DFT results

With HSEsol, we obtain for ZrSSe (space group Imma) a calculated max. energy gap near EF of 0.677 eV and a calculated gap between the highest occupied and lowest unoccupied levels of 0.677 eV. Experimentally, ZrSSe (alloy, P-3m1) has a band gap of 1.32 eV (optical absorption).
With GGA-PBEsol, we obtain for the (010) ScCu surface (space group Cmcm) (9.9 Å film) a workfunction of 3.55 eV.